Simulation summary

Within DFT (PBEsol), ScCu<sub>2</sub>GaO<sub>4</sub> (space group C2/m) (remark: doubtful) is found to have a harmonic mean of the directional hole effective masses of 4.243 m₀.

Within vdW-DF-C09, MoZrN<sub>2</sub> (space group P4/mmm) (remark: doubtful: it includes the strain energy of another functional's geometry) is found to have an E<sub>f</sub> of -1.4 eV/atom.

ReTiMo<sub>2</sub>Te<sub>8</sub> (space group Pmm2) was studied in rVV10, where its longest Re–neighbour distance in the first coordination sphere equals 2.749 angstrom.

Within MACE-MPA-0 (machine-learned potential), ScAl<sub>3</sub>O<sub>6</sub> (space group R3) (-1.5% biaxial strain in (0001), no Poisson relaxation) is found to have an elastic strain energy of 7.505 meV atom⁻¹ and an average of the two in-plane principal stresses (tension taken as positive) of -8.778 GPa.

Within GFN1-xTB (tight binding), W<sub>3</sub>MoSe<sub>8</sub> (space group Imm2) ((001) plane strained biaxially by -0.5%) is found to have a harmonic mean of the directional hole effective masses of 0.728 m₀, an elastic strain energy of 0.382 meV atom⁻¹ and an average of the two in-plane principal stresses (tension taken as positive) of -0.654 GPa.

Within PET-OMat-S (machine-learned potential), gamma-Co<sub>2</sub>SiO<sub>4</sub> ((001) plane strained biaxially by -0.5%) is found to have a volume per atom of 10 Å³/atom. In experiments on unstrained Co2SiO4 (Pnma), the volume is 10.51 Å³/atom (2 K, diffraction).

wolframite-type ScTaO<sub>4</sub> ((100) plane strained biaxially by +1.6%) was studied in r2SCANh, where its calculated band gap equals 5.4 eV.

InSbSeTe2 (space group R3m) (-1.5% biaxial strain in the (0001) plane) was studied in PET-MAD-S 1.6+D3(BJ) (machine-learned potential), where its elastic strain energy equals 3.544 meV atom⁻¹ and its average of the two in-plane principal stresses (tension taken as positive) equals -1.217 GPa.